1. β-Sn (I41/amd), +2.4% biaxial strain in the (100) plane: PET-OMat-S (machine-learned potential) volume 29.0 Å³ per atom [measured: unstrained Sn (I41/amd): volume 27.06 Å³/atom (298 K, diffraction)]
2. WIr (P4/mmm): r²SCAN volume 15.0 Å³ per atom [measured: WIr (Pmma): volume 14.78 Å³/atom (diffraction)]